crystal & symmetry & theory & remark & result & experiment \\
\hline
Li$_2$GaMnSe$_4$ & P2/m, #10 & r2SCAN & - & ρ$_{calc}$ 4.941 g/cc; mean nearest-neighbour distance 2.631 Å; a-axis length 6.445 Å; b-axis length 3.726 Å; unit-cell parameter c 6.713 Å; β (conventional cell) 108.6 deg & - \\
YMnGe$_2$ & Cmcm, #63 & PBEsol & not the ground state & ρ$_{calc}$ 6.527 g/cc; mean nearest-neighbour distance 2.501 Å; a-axis length 4.223 Å; b-axis length 15.82 Å; unit-cell parameter c 4.403 Å; Mn-site bond length averaged over the 5 nearest neighbours 2.350 Å & - \\
Nb$_2$TiTaC$_4$ & P3m1, #156 & r2SCAN & - & ρ$_{calc}$ 7.522 g/cc; mean nearest-neighbour distance 2.105 Å; a-axis length 3.646 Å; unit-cell parameter c 8.874 Å; Ta-site bond length averaged over the 4 nearest neighbours 2.125 Å & - \\
Y$_2$Hf$_2$Co$_3$ & R$\bar{3}$m, #166 & r2SCAN & - & ρ$_{calc}$ 8.646 g/cc; mean nearest-neighbour distance 2.668 Å; a-axis length 4.311 Å; unit-cell parameter c 25.47 Å; mean distance between the Co site and its first-shell neighbors 2.869 Å & - \\
rock-salt HfC & - & r2SCAN & - & ρ$_{calc}$ 12.71 g/cc; mean nearest-neighbour distance 2.317 Å; a-axis length 4.634 Å; Hf-site bond length averaged over the 6 nearest neighbours 2.317 Å & density 12.67 g/cm³ (rock salt, theoretical density), a = 4.64 Å (powder, X-ray diffraction) \\
CsMgBiBr$_6$ & P$\bar{3}$1c, #163 & HSE06 & - & ρ$_{calc}$ 3.802 g/cc; mean nearest-neighbour distance 2.820 Å; a-axis length 7.223 Å; unit-cell parameter c 16.35 Å; Mg-site bond length averaged over the 6 nearest neighbours 2.691 Å & - \\
B$_7$N$_3$Sb$_2$As$_2$ & P1, #1 & r2SCAN & - & ρ$_{calc}$ 5.461 g/cc; mean nearest-neighbour distance 1.791 Å; a-axis length 5.418 Å; b-axis length 5.468 Å; unit-cell parameter c 5.481 Å; mean distance between the B site and its first-shell neighbors 1.803 Å & - \\
RuCo$_3$Ag & R3m, #160 & PBEsol & - & ρ$_{calc}$ 10.35 g/cc; mean nearest-neighbour distance 2.471 Å; a-axis length 2.602 Å; unit-cell parameter c 31.67 Å; Ag-site bond length averaged over the 12 nearest neighbours 2.704 Å & - \\
Sn$_{13}$C & I$\bar{4}$m2, #119 & r2SCAN & - & ρ$_{calc}$ 5.731 g/cc; mean nearest-neighbour distance 2.731 Å; a-axis length 4.486 Å; unit-cell parameter c 44.79 Å; Sn-site bond length averaged over the 4 nearest neighbours 2.786 Å & - \\
Ni$_2$RhAl$_4$ & R$\bar{3}$m, #166 & r2SCAN & - & ρ$_{calc}$ 5.781 g/cc; mean nearest-neighbour distance 2.439 Å; a-axis length 4.075 Å; unit-cell parameter c 19.66 Å; Ni-site bond length averaged over the 11 nearest neighbours 2.582 Å & - \\
Cu$_3$SbS$_4$ & P$\bar{4}$3m, #215 & r2SCAN & - & ρ$_{calc}$ 4.720 g/cc; mean nearest-neighbour distance 2.307 Å; a-axis length 5.372 Å; Sb-site bond length averaged over the 4 nearest neighbours 2.456 Å & Cu3SbS4 (famatinite, I-42m): density 4.687 g/cm³ (299 K, X-ray density) \\
Ir$_3$Ni$_2$Cu & P3m1, #156 & PBEsol & - & ρ$_{calc}$ 16.52 g/cc; mean nearest-neighbour distance 2.547 Å; a-axis length 2.662 Å; unit-cell parameter c 12.41 Å; Ir-site bond length averaged over the 12 nearest neighbours 2.635 Å & - \\